Simulation summary

crystal; symmetry; case; functional; remark; top zone-centre optical mode [cm-1]; observed
HfPtS₄; P2/m; uniaxially strained by +2% along [100]; MACE-MPA-0+D3(BJ) (machine-learned potential); without LO-TO splitting; 338; -
Ta₂NbP₃; P6̄2m; -; PET-OMat-S (machine-learned potential); without LO-TO splitting; 415; -
beta-InSe; P63/mmc; +1.6% biaxial strain in the (0001) plane, other dimensions held; r2SCAN+D4; without LO-TO splitting; 221; unstrained InSe (P63/mmc): highest zone-centre phonon = 227 cm⁻¹ (micro-Raman at room temperature)
FeSi-type ruthenium monosilicide; -; -; PET-OMat-S (machine-learned potential); without LO-TO splitting; 430; -